{"compound": "In3B2As5", "space_group": "I-4m2", "method": "GGA-PBEsol", "volume per atom [A^3/atom]": 21.5}
{"compound": "ordered Cs₀.₅Li₂.₅Bi", "space_group": "P3m1", "method": "PET-OMat-S+D3(BJ) (machine-learned potential)", "volume per atom [A^3/atom]": 26.6}
{"compound": "ZnGePAs", "space_group": "R3m", "system": "at a pressure of 4 GPa", "method": "LDA", "volume per atom [A^3/atom]": 19.6}
{"compound": "Mg₂NiN₂", "space_group": "C2/m", "system": "biaxial ε∥ = -1.5%, (001) plane", "method": "r2SCAN+rVV10", "volume per atom [A^3/atom]": 11.5}
{"compound": "MgTe", "space_group": "F4̄3m", "system": "+2.4% uniaxial strain parallel to [110]", "method": "MACE-MPA-0 (machine-learned potential)", "volume per atom [A^3/atom]": 34.4, "expt.": "unstrained MgTe (P63mc): volume 32.42 Å³/atom (diffraction)"}
{"compound": "Tl₃AsSe₃", "space_group": "R3m", "system": "at a pressure of 0.5 GPa", "method": "HSE03", "volume per atom [A^3/atom]": 29.9, "expt.": "Tl3AsSe3 (R3m) at ambient pressure: volume 28.50 Å³/atom (diffraction)"}
{"compound": "HfSnS₂", "space_group": "R3̄m", "method": "SOGGA", "volume per atom [A^3/atom]": 22.2}
{"compound": "TiRuNiAl", "space_group": "F4̄3m", "method": "GGA-PBEsol", "volume per atom [A^3/atom]": 13.1}
{"compound": "Mg₅Pt₃", "space_group": "Cmmm", "method": "HISS", "remark": "doubtful: it relaxed to a cell whose proportions differ from the given one's by over 8%", "volume per atom [A^3/atom]": 16.5}
{"compound": "Y₃Ru₂In", "space_group": "P4/mmm", "system": "biaxial ε∥ = -1%, (110) plane", "method": "HSE06", "volume per atom [A^3/atom]": 21.6}
{"compound": "H4NF", "space_group": "P63mc", "system": "at 9 GPa", "method": "MS1", "volume per atom [A^3/atom]": 7.6, "expt.": "H4NF (P63mc) at ambient pressure: volume 10.17 Å³/atom (diffraction)"}
{"compound": "Ga₂AlNP₂", "space_group": "P3m1", "system": "biaxial ε∥ = +2%, (0001) plane", "method": "GGA-PBEsol", "volume per atom [A^3/atom]": 17.6}
{"compound": "InGaAlP₃", "space_group": "P3m1", "system": "biaxial ε∥ = +0.5%, (0001) plane", "method": "r²SCAN", "volume per atom [A^3/atom]": 22.2}
{"compound": "CuGaGe", "space_group": "P4/nmm", "method": "PET-MAD-S 1.6 (machine-learned potential)", "volume per atom [A^3/atom]": 16.4}
{"compound": "B₂AsP", "space_group": "P4̄m2", "method": "r2SCAN+D3(BJ)", "volume per atom [A^3/atom]": 12.5}
{"compound": "SrAl2", "space_group": "Imma", "method": "HSE06", "volume per atom [A^3/atom]": 25.0}
{"compound": "SrYInSnO₆", "space_group": "R3", "method": "r²SCAN", "volume per atom [A^3/atom]": 14.1}
{"compound": "LaNi3Cu2", "space_group": "P6/mmm", "method": "SG4", "volume per atom [A^3/atom]": 14.2}
{"compound": "In₅As₃SO₂", "space_group": "Pmm2", "system": "-0.8% uniaxial strain parallel to [100]", "method": "GGA-PBEsol", "volume per atom [A^3/atom]": 26.0}
{"compound": "ordered BeCdSe₀.₅Te₁.₅", "space_group": "Amm2", "method": "PET-MAD-S 1.6 (machine-learned potential)", "volume per atom [A^3/atom]": 26.9}
{"compound": "HfNi₃", "space_group": "Pm3̄m", "method": "HISS", "volume per atom [A^3/atom]": 12.5}
{"compound": "TaCdI₄", "space_group": "C2/m", "method": "r2SCAN+D3(BJ)", "remark": "doubtful: two programs disagree under rVV10", "volume per atom [A^3/atom]": 33.9}
{"compound": "ordered Hg₀.₂₅Zn₀.₇₅Se", "space_group": "R3m", "method": "PET-OMat-S (machine-learned potential)", "volume per atom [A^3/atom]": 25.3}
{"compound": "Ti6NbV2Zn3", "space_group": "Cmmm", "method": "optB88-vdW", "volume per atom [A^3/atom]": 15.7}
{"compound": "In3GaBi4", "space_group": "P-4m2", "method": "r²SCAN", "volume per atom [A^3/atom]": 36.9}
{"compound": "LaTiAu₂Zn", "space_group": "I4̄m2", "method": "LDA", "volume per atom [A^3/atom]": 20.1}
{"compound": "ordered CsBr₀.₇₅I₀.₂₅", "space_group": "Cmmm", "method": "AM05", "volume per atom [A^3/atom]": 51.7}
{"compound": "HgCd₂S₂Te", "space_group": "P3m1", "method": "HSE06", "volume per atom [A^3/atom]": 28.6}
{"compound": "ordered Cd₀.₂₅Mg₀.₇₅Se", "space_group": "Pmm2", "method": "r²SCAN", "volume per atom [A^3/atom]": 26.9}
{"compound": "Pb2CdSnTe4", "space_group": "R3m", "method": "optB88-vdW", "volume per atom [A^3/atom]": 34.1}
{"compound": "B₂NP", "space_group": "Pmc2₁", "system": "biaxial ε∥ = +2.4%, (001) plane", "method": "r²SCAN", "volume per atom [A^3/atom]": 9.1}
{"compound": "Pd₂Pt₂Al", "space_group": "C2/m", "method": "HSE06", "volume per atom [A^3/atom]": 14.7}